| Compound | Space group | Method | Calculated bandgap energy [eV] | experiment |
|---|---|---|---|---|
| Ba$_{2}$Pd$_{2}$H | Amm2, orthorhombic | r2SCAN | 0.00 | - |
| BaPTe3 | P21/c | HSE06 | 1.79 | - |
| CsYZnTe3 | Cmcm | HSE06 | 2.11 | - |
| Na$_{2}$PbF$_{6}$ | P$\bar{3}$1m, trigonal | HSE06 | 5.35 | - |
| CdInIO6 | P42nm | HSE06+D3 | 2.24 | - |
| FeOCl-type ZrNCl | - | TASK | 2.57 | ZrNCl (R-3m): band gap = 2.5 eV |
| Sr$_{12}$O$_{11}$ | P4/mmm, tetragonal | r2SCAN+rVV10 | 0.00 | - |
| MgPtAu | Cmmm, orthorhombic | r2SCAN | 0.00 | - |
| AlOBr | Pca2$_{1}$, orthorhombic | HSE06 | 4.38 | - |
| Rb$_{2}$ScAlGe$_{2}$ | P$\bar{4}$m2, tetragonal | r2SCAN | 1.00 | - |
| BaRh$_{2}$ | P6$_{3}$/mmc, hexagonal | r2SCAN | 0.00 | BaRh2 (C15, Fd-3m): band gap = 0 eV (a metal, no gap) |
| KLaBe$_{4}$N$_{4}$ | P4/mcc, tetragonal | r2SCAN | 2.19 | - |
| CaLuRh$_{2}$ | Fm$\bar{3}$m, cubic | r2SCAN | 0.00 | - |
| ZnAl2S4 | P21 | HSE06 | 3.83 | ZnAl2S4 (spinel, Fd-3m): band gap = 3.42 eV |
| PbI$_{2}$ | R3m, rhombohedral | HSE06 | 2.90 | PbI2 (P-3m1): band gap = 2.5 eV |
| Cs2BeSiO4 | F-43m | HSE06 | 7.13 | - |